DFT results

Crystal  Space group  Case  observed  Theory  Remark  Result
TiPt4Al3  I4/mmm  on the lattice of TiRu4Al3  -  r2SCAN meta-GGA  without LO-TO splitting  top optical phonon 384 cm-1
D019 WCo3  P63/mmc  -3% uniaxial strain along [0001], other dimensions held  -  LDA+SOC  -  density of states within about 0.2 eV of the Fermi level 0.981 states/eV per atom; largest spin moment on one atom 0.067 μB; largest orbital moment on one atom, in size 0.003 μB
Li5CuO4  C2/m  -  -  r2SCAN meta-GGA  -  mean electron mass 1.18 m_e
BaTiMnP2O  Pmmm  -  -  HSE06 hybrid DFT  -  net moment 0.79 μB/atom
Ru2GeO  R3m  -  -  DFT-LDA  -  energy of formation -0.25 eV/atom
Li2CdGeBr6  R3  on the lattice of Li2CdSnBr6  -  GGA-PBEsol  without LO-TO splitting  top optical phonon 226 cm-1
SrCoF6  R-3m  -  -  r2SCAN meta-GGA  without LO-TO splitting  top optical phonon 585 cm-1
PdSi (palladium monosilicide)  P2_13  -  -  PET-OMAD-S (machine-learned potential)  without LO-TO splitting  top optical phonon 293 cm-1
HfTiMnRu  P4mm  -  -  r2SCAN meta-GGA  -  energy of formation -0.44 eV/atom
LaAuSi  I-4m2  -  -  GGA-PBEsol  -  bulk modulus 99 GPa
Ga4SnGe3Se4  Cm  -  -  SevenNet-l3i5 (machine-learned potential)  doubtful: it includes the strain energy of another functional's geometry  energy of formation -0.37 eV/atom
Ti4PSb3  Cmmm  -  -  PET-OMat-S (machine-learned potential)  -  shear modulus (Hill average) 42.18 GPa; Young's modulus (Hill average) 110.2 GPa; Poisson's ratio (Hill average) 0.306; longitudinal speed of sound in a polycrystal 5.008 km/s; transverse speed of sound in a polycrystal 2.647 km/s; elastic Debye temperature 323.1 K
Rb2Te (dirubidium telluride)  P4/nmm  -  -  DFT-LDA  -  volume 42.5 Å³/atom
YAl2S3  P-3m1  -  -  HSE06 hybrid DFT  -  volume 17.7 Å³/atom
Pb2HgSn3S6  C2/m  -  -  HSE06 hybrid DFT  -  energy of formation -0.39 eV/atom
MoGeO2  R-3m  -  -  HSE06 hybrid DFT  doubtful  density of states within about 0.2 eV of the Fermi level 0.273 states/eV per atom
Al6P5As  C222  -  -  WC  doubtful: it includes the strain energy of another functional's geometry  energy of formation -0.58 eV/atom
SbTe2  C2/m  -  -  r2SCAN+D3(BJ)  -  computed band gap 0.35 eV
AlPN2  P-4m2  on the lattice of AlBN2  -  HSE06 hybrid DFT  -  computed band gap 0.00 eV
CsMg4SbBi2  P4/mmm  -  -  HLE17  -  hole mass (harmonic mean over directions) 0.392 m_e
MgCdGe2P3As  P1  -  -  HSE06 hybrid DFT  -  computed band gap 1.93 eV
CuInS2 (copper indium disulfide)  P3m1  -  CuInS2 (I-42d): volume 21.04 Å³/atom (diffraction)  SOGGA  -  volume 18.6 Å³/atom
Zn3Ge  Pm-3m  -  -  GGA-PBEsol  -  energy of formation 0.12 eV/atom
AgGaSeTe  Cc  -  -  HSE06 hybrid DFT  without LO-TO splitting  top optical phonon 232 cm-1